First-principles data

crystal; space group; case; measured; theory; remark; theoretical band gap [eV]
PbAs4Se7; P-3m1; -; -; r²SCAN0; -; 1.42
Sr2WAgO6; C2/m; +2.4% uniaxial strain along [001]; -; GGA-PBEsol; -; 0.00
Nb3Co2NiSi3; P3m1; +1% strain applied along the [0001] axis; -; GGA-PBEsol; -; 0.00
TiWMoCo; Imm2; -0.5% strain applied along the [010] axis; -; HSE06 hybrid DFT; -; 0.00
CoSn8; P-62m; -; -; PBEsol+DMFT; -; 0.00
Ag2InSbSe4; I-4m2; +1% biaxial strain in the (001) plane, other dimensions held; -; HSE06 hybrid DFT; -; 0.00
Hf3PtTe8; P-3m1; -; -; HSE06+D3(BJ); -; 0.00
LiBiO3; R3c; -; LiBiO3 (Pccn): optical gap = 1.8 eV (diffuse reflectance); GW (G₀W₀@PBE); -; 1.57
VCr7; I4/mmm; at 4 GPa; -; optB88-vdW; -; 0.00
Pb4AsSbBr2; P2/m; -; -; HSE06 hybrid DFT; -; 0.00
TiIn2AlO6; R3; biaxial ε_∥ = +2%, (0001) plane; -; WC; -; 0.00
NpSn3; Pm-3m; +4.5% biaxial strain in the (001) plane; unstrained NpSn3 (Pm-3m): band gap = 0 eV (a metal, no gap); GGA-PBEsol; -; 0.00
LaTlSeTe; P-6m2; -; -; HSE06 hybrid DFT; -; 1.89
CsMg2Hg2As3; Pmmm; -; -; WC; -; 0.00
TaCo; R-3m; -; -; GGA-PBEsol; -; 0.00
Mg3Hg2STe4; R3m; -; -; AM05; -; 0.42
Na3CaYSe4; P-43m; -; -; optB88-vdW; -; 2.50
MoP; P63/mmc; biaxial ε_∥ = -1%, (0001) plane; unstrained MoP (P-6m2): band gap = 0 eV (a metal, no gap); WC; -; 0.00
C2Cl3N; Cmc21; at 3 GPa; -; r²SCANh; -; 5.43
Ni2Pd2GeSi; P4/mmm; -; -; DFT-LDA; -; 0.00
Sn2H2Cl4; P21/c; -; -; HSE06+D3(BJ); -; 4.47
Au2In5; C2/m; -; -; HSE06 hybrid DFT; -; 0.00
Ir3Se4; R-3m; -; -; rev-vdW-DF2; -; 0.00
MoAu5; P2/m; -; -; PBEsol+DMFT; -; 0.00
K2MnI6; Fm-3m; -; -; optB86b-vdW; -; 0.00
Ni2W2Si3Ge; P4mm; +3% shear, axes [100] and [001]; -; GGA-PBEsol; -; 0.00
SnHg4S5; P3m1; -; -; HSE06 hybrid DFT; doubtful; 0.28
C7H3ClN2O2; P-1; -1.6% strain applied along the [010] axis; -; HSE06+D3; -; 3.90
NbPdSi; Pnma; +2.4% biaxial strain in the (010) plane, other dimensions held; -; HSEsol+SOC; -; 0.00
Sc3Pt2In; P4/mmm; -; -; revTPSS; -; 0.00
SnBr2I2; C2/c; at 2 GPa; -; r2SCAN meta-GGA; -; 2.15
NaHSe; C2/m; -; -; M06-HF; -; 8.04